Simulation summary

With DFT (r2SCAN), we obtain for monoclinic MgAlF5 [C2/c, #15] an ε∞ of 1.93. Calculations on wurtzite-derived Mg2PN3 (temperature: 300) with r2SCAN+rVV10 yield a maximum directional lattice thermal conductivity at room temperature from the Boltzmann transport equation with r2SCAN of 30.61 W m⁻¹ K⁻¹, a Tr(κL)/3 of the isotopically pure material at room temperature (BTE, r2SCAN functional) of 27.77 W m⁻¹ K⁻¹, a r2SCAN BTE 4ph share of heat-carrying phonon scattering at room temperature of 7 % and a phonon mean free path at 50% cumulative lattice thermal conductivity at room temperature (BTE, r2SCAN) of 92.3 nm. Calculations on Ni5Ga6 [P-3m1] with DFT (r2SCAN) yield a ΔEf of -0.38 eV/atom. With crystal optics for second-harmonic generation (r2SCAN+rVV10's bands, shifted to HSE06's gap), we obtain for triclinic Ca(IO3)(OH) [P1, #1] (wavelength: 1064) a double refraction for 1064 nm light of 0.218 and a shortest wavelength generated by phase-matched frequency doubling of 265 nm. With DFT (r2SCAN), we obtain for Li3RhAl2 [P-3m1] a ΔEf of -0.46 eV/atom. With DFT (r2SCAN), we obtain for rhombohedral Ba2PbThO6 [R-3, #148] a mean atomic volume of 17.0 Å³/atom. Calculations on tetragonal ZrZnInAl [P4/mmm, #123] with phonons alone in r2SCAN, at 300 K yield an electron mean free path λ at room temperature (r2SCAN) of 22.9 nm. Calculations on tetragonal Nb2TcB2 [P4/mbm, #127] with DFT (r2SCAN) yield a magnetic moment per atom of 0.00 μ_B/atom. Calculations on rhombohedral BAsO3 [R3c, #161] with DFT (r2SCAN) yield an ε∞ of 2.99, a lowest optical phonon frequency at Γ of 36 cm⁻¹ and an ω_max(Γ) with LO–TO splitting of 1398 cm⁻¹. With DFT (r2SCAN), we obtain for CdSbAsO6 [P312] a mean atomic volume of 12.0 Å³/atom. Calculations on trigonal Ca5ZnTi6O18 [P3, #143] (window: 120 400) with DFT (r2SCAN) yield a position of the strongest Raman peak between 120 and 400 cm⁻¹ of 267 cm⁻¹, a Raman efficiency of the most intense line between 120 and 400 cm⁻¹ of 1454.1 10⁻⁹ per cm and steradian, a total Raman dS/dΩ (non-LO modes, 120–400 cm⁻¹) of 4397.3 10⁻⁹ per cm and steradian, an integrated intensity of the strongest Raman peak between 120 and 400 cm⁻¹ relative to the whole spectrum of 23 % and a highest Γ-point phonon frequency without LO–TO splitting of 839 cm⁻¹. Calculations on monoclinic CsLa(SeO4)2 [P2_1/c, #14] with DFT (r2SCAN) yield a mean atomic volume of 17.1 Å³/atom. Calculations on hexagonal AcRh3Ga2 [P6/mmm, #191] with r2SCAN+rVV10 yield a density of 10.50 g/cm^3, an E_hull (compound itself excluded from the hull) of -109 meV atom⁻¹, an E_coh of 5.42 eV/atom and a D(EF) of 0.52 per eV per atom. Calculations on ZrIrH6 [F-43m] with DFT (r2SCAN) (remark: the magnetic order is undecided) yield a lowest energy among non-FM spin configurations, referenced to FM of 0.0 meV per magnetic atom. With DFT (r2SCAN), we obtain for MgZnGa [P-6m2] a mean atomic volume of 17.5 Å³/atom. With r2SCAN with spin-orbit coupling, we obtain for TlInS2-II [R-3m] an E_inv (r2SCAN, negative for inverted bands) of 1.59 eV. With r2SCAN, Reuss's bound at 300 K, we obtain for orthorhombic LuRhC2 [Amm2, #38] a bulk modulus in the Reuss approximation at room temperature from the r2SCAN meta-GGA of 145.4 GPa. Calculations on Li4Ni3FeO8 [P-1] with r2SCAN+U yield a density of 4.69 g/cm^3 and an E_hull (compound itself excluded from the hull) of 21 meV atom⁻¹. Calculations on hexagonal Cs2S2O6 [P6_3mc, #186] with DFT (r2SCAN) yield a magnetic moment per atom of 0.00 μ_B/atom. Calculations on Zn2SiO4 phase II with r2SCAN, averaged at 300 K yield an average hole effective mass of 5.18 m0. With DFT (r2SCAN), we obtain for rhombohedral Li6UO6 [R-3m, #166] (remark: without LO-TO splitting) a maximum zone-center phonon frequency (no LO-TO splitting) of 719 cm⁻¹. With DFT (PBEsol), we obtain for Ba3Hg4Te [R-3m] a line resistivity at 8 nm linewidth and 300 K (square cross-section) of 96.8 uOhm cm. Calculations on trigonal CaAs2O6 [P-31m, #162] with DFT (r2SCAN) yield a magnetic moment per atom of 0.00 μ_B/atom. Calculations on hexagonal LiThPt [P-62m, #189] with DFT (r2SCAN) yield a mean atomic volume of 21.1 Å³/atom. Calculations on cubic RuP3 [Im-3, #204] with DFT (r2SCAN) yield a calculated band-gap energy of 0.00 eV. Calculations on rhombohedral PdPt2S6 [R-3m, #166] with r2SCAN+rVV10 yield a mean atomic volume of 18.9 Å³/atom. Calculations on tetragonal BaAl3Sn [I4mm, #107] (wavelength: 633, thickness: 10) with PBEsol, from the optical spectrum yield a plasma frequency ωp of the free electrons of 4.34 eV. With DFT (r2SCAN), we obtain for monoclinic Zn(IO3)2 [P2_1, #4] a mean atomic volume of 14.9 Å³/atom. Calculations on orthorhombic Zr3VBe3Si3 [Amm2, #38] with DFT (r2SCAN) yield a ΔEf of -0.63 eV/atom. Calculations on CuP2 [P21/c] with DFT (r2SCAN) yield a mean atomic volume of 16.0 Å³/atom. Experiment gives CuP2 (P21/c) a volume of 16.14 Å³/atom (diffraction). Calculations on tetragonal Y2ZnO2 [I4/mmm, #139] with DFT (r2SCAN) yield a magnetic moment per atom of 0.00 μ_B/atom. Calculations on MgCd3Se4 [P-43m] with r2SCAN+rVV10 yield a mean atomic volume of 27.8 Å³/atom.